Calculated properties

1. ordered In0.5Ga0.375Al0.125N [Pm]: mBJ calculated lowest direct bandgap 1.407 eV
2. Zr2N2S [P-3m1], +1.2% biaxial strain in the (11-20) plane: HSE06@PBE calculated lowest direct bandgap 2.822 eV
3. indium gallium oxide InGaO3 [R-3]: PBE calculated lowest direct bandgap 1.724 eV; vs expt.: InGaO3 (β-Ga2O3 type, C2/m): band gap 3.3 eV (approximate)
4. high quartz (SiO2): PBEsol calculated lowest direct bandgap 5.718 eV; vs expt.: SiO2 (P42/mnm): optical gap 8.75 eV (single crystal, 290 K, optical absorption threshold)